DFT results

LaVO4 (No. 152) | HSE06 | theoretical bandgap: 5.02 eV [measured: LaVO4 (monoclinic monazite, P21/c): band gap 3.5 eV (powder)]
KPbVO4 (No. 2) | a learned potential, which relaxed it where DFT didn't | MLIP-relaxed volume: 17.62 A^3/atom | formation energy (MLIP relaxation, no DFT): -2.059 eV/atom | energy above hull (E_hull) from relaxation with only a machine learning interatomic potential: 53 meV per atom